First-principles data

PBE predicts that Heusler TiMnCo$_{2}$ has an atomic volume of 12.4 Å^3/atom.

vdW-DF-cx gives TaZrSi$_{2}$ [Pmn2$_{1}$, orthorhombic] an atomic volume of 16.3 Å^3/atom.

MACE-MPA-0+D3(BJ) (machine-learned potential) predicts that Ge2SnSiO8 [P1] (1 + 1 superlattice) has an atomic volume of 15.5 Å^3/atom.

PBEsol gives HfTiBC [Pc] (2 + 2 superlattice) an atomic volume of 10.9 Å^3/atom.

PBEsol predicts that LiAgGa2O4 [P3m1] (1 + 1 superlattice) has an atomic volume of 12.0 Å^3/atom.

optB88-vdW gives WS$_{2}$ (tungsten disulphide) [P6$_{3}$/mmc, hexagonal] an atomic volume of 18.5 Å^3/atom. As measured, it has a volume of 17.68 Å³/atom (diffraction).

SevenNet-l3i5 (machine-learned potential) predicts that Zr$_{3}$Hf$_{3}$O$_{2}$ [P312, trigonal] (2/2 superlattice) has an atomic volume of 17.9 Å^3/atom.

PBE gives GaSb (gallium antimonide) an atomic volume of 30.0 Å^3/atom.

r²SCAN gives BiSnNi$_{2}$ [P$\bar{6}$m2, hexagonal] (3/3 superlattice) an atomic volume of 18.1 Å^3/atom.

PET-OMat-S (machine-learned potential) predicts that CoNiCu [Imm2] has an atomic volume of 11.1 Å^3/atom.

PET-MAD-S 1.6 (machine-learned potential) gives TiZnCSe [Pmm2, orthorhombic] an atomic volume of 17.3 Å^3/atom.

LDA predicts that Nb$_{3}$Ta$_{3}$C$_{2}$N$_{4}$ [Pmm2, orthorhombic] (2/2 superlattice) has an atomic volume of 10.7 Å^3/atom.

r²SCAN gives CsSnIClBr [Pmmm] (3 + 3 superlattice) (remark: doubtful: the k-mesh, or the interpolation on it, may be too coarse) an atomic volume of 40.8 Å^3/atom.

PBEsol predicts that In$_{2}$PAs [P$\bar{4}$m2, tetragonal] has an atomic volume of 26.8 Å^3/atom.

SevenNet-l3i5 (machine-learned potential) gives GdYO3 [P3m1] an atomic volume of 14.2 Å^3/atom.

PBEsol predicts that PbSnGeSi [P$\bar{4}$m2, tetragonal] (4/4 superlattice) has an atomic volume of 29.0 Å^3/atom.

r²SCAN gives AlGa$_{3}$Sb$_{2}$As$_{2}$ [Amm2, orthorhombic] (1/1 superlattice) an atomic volume of 25.8 Å^3/atom.

PBE+D3(BJ) gives MoNbSe$_{2}$S$_{2}$ [Pm, monoclinic] (2/2 superlattice) an atomic volume of 18.8 Å^3/atom.

PET-OMat-S (machine-learned potential) predicts that omeiite (OsAs$_{2}$) [Pnnm, orthorhombic] has an atomic volume of 17.4 Å^3/atom. Experimentally, it has a volume of 16.82 Å³/atom (diffraction).

PBEsol predicts that IrPd [Pmmm] (3 + 3 superlattice) has an atomic volume of 14.3 Å^3/atom.

SevenNet-0 (machine-learned potential) predicts that CdMgCu$_{2}$Be$_{8}$ [P$\bar{4}$m2, tetragonal] (2/2 superlattice) has an atomic volume of 10.3 Å^3/atom.

EAM (force field) predicts that Co$_{2}$Al$_{2}$WTi [Imm2, orthorhombic] (1/1 superlattice) (remark: doubtful: it relaxed to a cell whose proportions differ from the given one's by over 8%) has an atomic volume of 14.7 Å^3/atom.

PBEsol predicts that Nb$_{5}$TaC$_{3}$N$_{3}$ [P$\bar{6}$2m, hexagonal] (2/2 superlattice) has an atomic volume of 10.7 Å^3/atom.

r²SCAN gives GaAlPt$_{2}$Hf$_{4}$ [Pmmm, orthorhombic] (1/1 superlattice) an atomic volume of 18.0 Å^3/atom.